First-principles data

Calculations on wurtzite MgO [P63mc] with DFT-PBE yield a cell volume per atom of 12.2 A^3/atom. Experimentally, MgO (Fm-3m) has a volume of 9.34 Å³/atom (diffraction).